Simulation summary

compound  space group  case  theory  remark  theoretical electronic band gap [eV]  lab value
ordered SnSe₀.₈₇₅Te₀.₁₂₅  C2/m  -  PBEsol  -  0.0  -
AgAlTe2  I-42d  +1.5% uniaxial strain along [100]  HSE06  -  2.1  unstrained AgAlTe2 (chalcopyrite, I-42d): band gap = 2.2 eV
ordered Mg₀.₂₅Zn₀.₇₅O  Cm  +0.5% uniaxial strain along [001]  PBE  -  1.4  Mg0.25Zn0.75O (alloy, wurtzite, P63mc): band gap = 3.8 eV (film, 300 K, optical absorption)
ordered PbZr₀.₅Ti₀.₅O₃  Pmm2  -  r2SCANh  -  3.4  -
PbSb2O6-type CaSb₂O₆  P3̄1m  +1.6% biaxial strain in the (10-10) plane  HSEsol  -  4.4  unstrained CaSb2O6 (layered structure, P-31m): band gap = 3.6 eV
cubic Li₃Bi  -  -  r2SCAN0  -  1.8  band gap = 0.7 eV (thermal gap)
Bi₂S₃  R3̄m  -  GW (G₀W₀@PBEsol)  -  0.9  Bi2S3 (orthorhombic, Pnma): band gap = 1.3 eV
PbO2  P42/mnm  on the lattice of NaO2  PW91  -  0.0  unstrained PbO2 (β, P42/mnm): optical gap = 1.7 eV
Sr₂HfSnO₆  P4/mmm  on the lattice of Sr2TiSnO6  r2SCAN  -  5.4  -
GeS  Fm-3m  on the lattice of GeSe  rev-vdW-DF2  -  0.4  unstrained GeS (B16, Pnma): band gap = 1.77 eV
Cs4HgCdTe2  R-3m  +2% biaxial strain in the (0001) plane, other dimensions held  HSE06@PBE  doubtful: the k-points may have missed a band edge, or a crossing of bands  2.3  -
ordered Mg₀.₅Zn₀.₅TiO₃  R3  +1% biaxial strain in the (0001) plane, other dimensions held  GLLB-SC  -  5.4  -
VMnB4  Pmmm  -1.2% biaxial strain in the (100) plane  PBE  -  0.0  -
Cu2SnS3  Cc  -2% biaxial strain in the (001) plane  r2SCANh  -  0.5  -
4H-SiC  P6₃mc  -  HSE06@PBE  -  3.2  band gap = 3.2 eV (4H, indirect)
WTaAg₂  Imm2  at 12 GPa  r2SCAN  -  0.0  -
wurtzite InN  P63mc  +0.8% uniaxial strain along [0001]  HSEsol  -  0.6  unstrained InN (P63mc): band gap = 0.7 eV (approximate)
Ir2NiCoAl4  Cmmm  -  PBEsol  -  0.0  -
InAlN2  P3m1  -  optB88-vdW  -  0.9  Al0.5In0.5N (alloy, wurtzite, P63mc): optical gap = 2.56 eV (film, sputtered on sapphire, degenerate n-type 10^20-10^21 cm-3, Burstein-Moss shifted)
rutile MoO₂  P4₂/mnm  -  PBEsol  -  0.0  -
Cd₃Zn₃Se₂Te₄  P3m1  +3% uniaxial strain along [1-100], other dimensions held  HSE06@PBE  -  0.8  -
ScCd₂InO₅  P6₃/mmc  -  PBE0  -  3.0  -
cubic HfO₂  Fm3̄m  -  PBEsol  -  4.0  HfO2 (phase not stated): band gap = 5.6 eV (approximate, gate dielectric)
AlB₅P₆  Cm  +1.6% uniaxial strain along [100]  r2SCAN  -  1.3  -
HfGeO₄  Cmmm  on the lattice of TiGeO4  GW (G₀W₀@PBE)  -  3.9  -
In₂GaAl₃N₆  Cm  -  LDA  -  1.8  -
SiGe5  I-4m2  at 3 GPa  HSE06@PBE  -  0.9  -
PbSi₃C₂Ge₂  Cmm2  -  LAK  -  0.0  -
phenacite-type Ge₃N₄  -  -  HSE06@PBE  -  3.3  -
ordered NaBr₀.₇₅Cl₀.₂₅  Pm3̄m  +2% biaxial strain in the (001) plane  SCAN  -  5.1  -
Na₂TiCl₆  Fm3̄m  -  HSE06  -  3.4  -
CdZnSe2  P3m1  -  WC  -  0.8  CdZnSe2 (alloy, F-43m): band gap = 2.1 eV (experimental value quoted from Adachi's 2009 compilation)